We ran sX-LDA on K4Na2SbBi in P-6m2, No. 187 and found that its cell volume per atom is 36 Å^3/atom.

When cerium(III) oxyfluoride in P4/nmm, No. 129 is calculated with SevenNet-l3i5 (machine-learned potential), the cell volume per atom is 14 Å^3/atom.

When Hg2Be4Se3Te3 in P3m1 is calculated with PET-OMat-S (machine-learned potential), the cell volume per atom is 24 Å^3/atom.

When Fe2CoMn3 in P2/m, No. 10 (biaxially strained by -1% in the (010) plane) is calculated with PBEsol, the cell volume per atom is 10 Å^3/atom.

When MnFe2PdPt2 in P4mm is calculated with HSE06 (remark: not the ground state; doubtful: the cell isn't fully relaxed), the cell volume per atom is 15 Å^3/atom.

Measurements on C7H4NiO2S7 (C2/c) at ambient pressure find a volume of 15.38 Å³/atom (diffraction). When C7H4NiO2S7 in C2/c, No. 15 (at p = 4 GPa) is calculated with rVV10, the cell volume per atom is 13 Å^3/atom.

We ran rev-vdW-DF2 on TiSnSSe3 in Cm and found that its cell volume per atom is 24 Å^3/atom.

We ran PBEsol on ordered Ga0.5Al0.5S in I4/mcm, No. 140 and found that its cell volume per atom is 20 Å^3/atom.

We ran MACE-MPA-0 (machine-learned potential) on MgGaF5 in C2/c, No. 15 (biaxially strained by -1.2% in the (100) plane) and found that its cell volume per atom is 12 Å^3/atom.

When Cr2FeCo9N3 in P-3m1, No. 164 is calculated with SevenNet-l3i5 (machine-learned potential), the cell volume per atom is 10 Å^3/atom.

When CsB3S5 in P1 is calculated with PBEsol, the cell volume per atom is 23 Å^3/atom.

We ran AM05 on NbCu2Al in P4/mmm and found that its cell volume per atom is 14 Å^3/atom.